1. Fe3VTi2 [P-3m1]: WC net spin moment 0.09 μB per atom
2. ordered HgIn1.5Ga0.5Se4 [C2]: r2SCAN average electron effective mass 0.13 mₑ
3. 1T-HfS2 [P-3m1], neutral interstitial hafnium, -3% biaxial (0001) strain, 27-atom supercell, Hf-rich conditions: LDA (remark: doubtful: it includes the strain energy of another functional's geometry) ΔEf -2.10 eV
4. Ge2N2O, (110)-cut slab, with a thickness of about 9 Å: HSEsol ionisation energy 7.76 eV
5. ZrTe2 [P-3m1]: PBE+D3(BJ) density of states within about 0.2 eV of the Fermi energy 0.339 states/eV per atom, average Fermi velocity 5.354 10⁵ m/s
6. InRh2LaSb [I4mm]: PBEsol cell volume per atom 21.5 Å3/atom
7. ordered AlSe0.5S0.5, freestanding sheet: PBE calculated largest eigenvalue gap in the neighborhood of the Fermi level 2.064 eV, calculated HOMO-LUMO gap 2.064 eV
8. (11-20) ordered AlP0.5As0.5 surface [P3m1], thickness t = 7.9 Å: PBEsol (remark: doubtful: it includes the strain energy of another functional's geometry) surface energy 0.78 J/m2
9. GaAlAsBi [R3m]: PBE+D4 (remark: doubtful: it includes the strain energy of another functional's geometry) E_form -0.02 eV/atom
10. ordered Hg0.5Zn0.5S [P3m1], neutral interstitial sulfur, simulation box of 36 atoms: PBEsol maximum host-atom displacement 1.046 Å
11. Sn2HfSe6 [C2/m], freestanding sheet, 2L: PBE+D3(BJ) cleaving energy 0.38 J/m2
12. InAl3O6 [Cm], neutral Al vacancy (site 1 of 3), 30-atom cell: RPBE calculated largest eigenvalue gap in the neighborhood of the Fermi level 2.744 eV, calculated HOMO-LUMO gap 0.000 eV
13. TiHfZrSr3O9 [Amm2]: mBJ average electron effective mass 1.12 mₑ
14. M'-TaYO4 [P2/c], neutral interstitial tantalum, 24-atom supercell, referenced to the pure elements: LDA (remark: doubtful: it includes the strain energy of another functional's geometry) ΔEf 3.13 eV
15. ordered HgTe0.75Se0.25 [P-43m]: LDA cell volume per atom 32.4 Å3/atom
16. Al2B12CN13 [P1], distant pair: rVV10 unit cell dimension a 8.500 Å, unit-cell parameter b 8.593 Å, c lattice constant 8.602 Å, closest separation of the C atom pair 3.862 Å
17. (11-20) SnCdTe3 surface [R3m], thickness t = 8.7 Å: PBE+D3(BJ) ionisation energy 4.79 eV
18. Pd2In3 [P-3m1]: LDA density of states within about 0.2 eV of the Fermi energy 0.325 states/eV per atom
19. berndtite (SnS2) [P-3m1], hafnium-for-tin substitution, 1 of 9 replaced: PBE+D3(BJ) calculated largest eigenvalue gap in the neighborhood of the Fermi level 0.940 eV, calculated HOMO-LUMO gap 0.940 eV; vs experiment: undoped SnS2 (hexagonal, P-3m1): band gap 2.3 eV
20. SnTiSi2O8 [P3m1]: r2SCAN average electron effective mass 1.18 mₑ
21. (110) SnZrS4 surface [Imma], thickness t = 5.1 Å: PBE ionisation energy 5.96 eV
22. 4H-CdI2, freestanding sheet, 3L: r2SCAN+D3(BJ) average electron effective mass 0.45 mₑ
23. SnVSe4, freestanding sheet: PBEsol work function φ 5.42 eV
24. InGa3Se4 [P3m1]: PBEsol+D3(BJ) calculated largest eigenvalue gap in the neighborhood of the Fermi level 0.439 eV, calculated HOMO-LUMO gap 0.439 eV
25. B20 RhGe [P2_13]: PBEsol calculated band gap 0.00 eV; vs experiment: band gap 0 eV (metallic, no gap)
26. ordered BiSbSe0.5Te2.5 [Pm], freestanding sheet, 1 ML: LDA (remark: doubtful) electron affinity 4.50 eV
27. InPd3 [Pm-3m]: PET-MAD-S 1.6 (machine-learned potential) cell volume per atom 16.0 Å3/atom
28. ordered Sn0.5Ge0.5SSe [Pm], freestanding sheet, 2L: PBE+D3(BJ) (remark: doubtful) electron affinity 5.42 eV
29. Mo8MnCoPt2Ni4 [I4/mmm]: LDA net spin moment 0.05 μB per atom
30. hexagonal La2O3, chlorine-for-oxygen substitution (4-fold site), 1 of 18 replaced: PBE+D3(BJ) (remark: doubtful: it includes the strain energy of another functional's geometry) substitutional energy 4.64 eV
31. fcc Rh: MEAM (force field) cell volume per atom 13.7 Å3/atom; vs experiment: volume 13.75 Å³/atom (diffraction)
32. Al2SrB2O7 [R32], neutral aluminum vacancy, simulation box of 36 atoms: PBEsol avg. 1NN radial relaxation around the defect (+ outward, − inward) 0.239 Å, maximum host-atom displacement 0.898 Å